First-principles data

Ni3PtSi4 (R3), P = 3 GPa
functional: DFT (LDA)
atomic volume: 11.7 Å3/atom

TaVBa2O6 (P4/mmm)
functional: MACE-MPA-0 (machine-learned potential)
atomic volume: 14.0 Å3/atom

sphalerite (zinc monosulfide), ε_biax = +1.6% in the (001) plane
functional: Stillinger-Weber (force field)
atomic volume: 20.0 Å3/atom
experimental value: unstrained ZnS (F-43m): volume = 19.84 Å³/atom (diffraction)

ordered W0.5Mo0.5O3 (Imma), ε_biax = +1.5% in the (001) plane
functional: DFT-r2SCAN
atomic volume: 14.3 Å3/atom

GdBN2 (R-3c)
functional: PBE+U
atomic volume: 11.7 Å3/atom

MoHf3N2 (Amm2), uniaxially strained by +1.2% along [001]
functional: DFT-PBE
atomic volume: 14.7 Å3/atom

Hf2Si3C5 (R3m)
functional: rev-vdW-DF2
atomic volume: 12.5 Å3/atom

GaAl4P5 (I-4m2), -1% biaxial strain in the (001) plane
functional: GFN1-xTB (tight binding)
atomic volume: 21.4 Å3/atom

Sn2AuPd (P-3m1), uniaxially strained by +2% along [0001]
functional: DFT-PBE
atomic volume: 22.1 Å3/atom

aluminum orthoniobate (AlNbO4) (P-4m2), P = 20 GPa
functional: vdW-DF
atomic volume: 9.4 Å3/atom

AlScSi2O7 (C2)
functional: MACE-MPA-0 (machine-learned potential)
atomic volume: 10.8 Å3/atom

wurtzite gallium(III) antimonide (P6_3mc)
functional: DFT-PBE
atomic volume: 29.9 Å3/atom

WS2 (P63/mmc), at 3 GPa
functional: rev-vdW-DF2
atomic volume: 17.1 Å3/atom
experimental value: WS2 (P63/mmc) at ambient pressure: volume = 17.68 Å³/atom (diffraction)

Zr2HfCN2 (P-3m1)
functional: DFT-PBEsol
atomic volume: 12.0 Å3/atom

wurtzite aluminium antimonide
functional: PET-OMAD-S (machine-learned potential)
atomic volume: 29.1 Å3/atom
experimental value: AlSb (F-43m): volume = 28.86 Å³/atom (diffraction)

layered lithium nickel dioxide
functional: DFT-PBEsol
atomic volume: 8.2 Å3/atom